First-principles data

| formula | symmetry | system | theory | remark | calculated band gap [eV] | measured |
|---|---|---|---|---|---|---|
| Fe2PbO4 | Ama2 | - | MS2 | not the ground state | 0.60 | - |
| SnZrBa2O6 | Fm-3m | - | HSE06@PBE | - | 5.97 | BaZr0.5Sn0.5O3 (alloy, Pm-3m): band gap 4.2 eV (UV-vis diffuse reflectance at room temperature) |
| paraelectric TaLiO3 | - | P = 8 GPa | HSE06@PBE | - | 5.26 | TaLiO3 (R3c) at ambient pressure: band gap 4.7 eV |
| ordered Rb0.5Li0.5TaO3 | Fm-3m | P = 7.5 GPa | AM05 | - | 2.13 | - |
| NiPdGeSi | Pm | P = 3 GPa | WC | - | 0.00 | - |
| TaLi2O2 | P-3m1 | +3% [010]/[100] shear strain | GGA-PBEsol | - | 0.00 | - |
| rutile SnO2 | P42/mnm | - | HSE06 hybrid DFT | - | 2.34 | band gap 3.5 eV (rutile) |
| ordered BaHf0.5Zr0.25Ti0.25O3 | I4mm | -1.5% strain applied along the [100] axis | HSE06 hybrid DFT | - | 4.17 | - |
| ordered Sn0.2Ge0.8Te | I4/mmm | P = 2 GPa | GGA-PBE | doubtful: the gap is so narrow that the bands may be crossed or inverted | 0.10 | - |
| KBiHf2O6 | Pmm2 | +3% uniaxial strain along [010] | HSE06@PBE | - | 4.74 | - |
| KSbS2 | C2/c | - | GGA-PBEsol | - | 1.36 | band gap 1.67 eV (polycrystal, 300 K, database entry flagged as not calculated) |
| PtZr3S8 | R-3m | -1% (11-20) biaxial strain | GGA-PBE | - | 0.42 | - |
| rutile ZnF2 | - | +1.6% (001) biaxial strain | DFT-LDA | - | 3.17 | unstrained ZnF2 (P42/mnm): band gap 7.0 eV |
| Hf2SnBaO6 | P4/mmm | - | SCAN | - | 3.45 | - |
| half-Heusler BiCoHf | - | - | r2SCAN meta-GGA | - | 1.11 | - |
| willemite-II Si3N4 | - | +3% (111) biaxial strain | GFN1-xTB (tight binding) | - | 4.24 | unstrained Si3N4 (amorphous): band gap 5.0 eV (approximate value) |
| ZnSnO2 | - | two-dimensional (2D) nanosheet | HSE06@PBE | - | 2.08 | - |
| Y2Mg3P4 | P-43m | keeping the Mg3Y2As4 lattice | HSE06@PBE | - | 2.19 | - |
| ordered Hf0.25Zr0.75Se2 | P1 | - | vdW-DF-cx | - | 0.38 | - |
| 2H-CuScO2 | P63/mmc | +0.8% (0001) biaxial strain | HSE06 hybrid DFT | doubtful: the step to a band edge, which was taken from another method's bands, may not hold here | 3.80 | unstrained CuScO2 (phase not stated): optical gap 3.3 eV |
| ordered Ga0.5Al0.5N | P3m1 | +2.4% (0001) biaxial strain | GGA-PBE | - | 2.18 | - |
| SnO | Pmn21 | -3% biaxial strain in the (010) plane, other dimensions held | LAK | - | 1.72 | unstrained SnO (P4/nmm): band gap 0.7 eV (indirect, optical absorption) |
| cubic TiSrO3 | Pm-3m | - | HSE03 | - | 3.07 | band gap 3.2 eV (powder, photoelectrochemical photocurrent spectrum) |
| ZrVSi4 | F222 | - | GGA-PBEsol | - | 0.00 | - |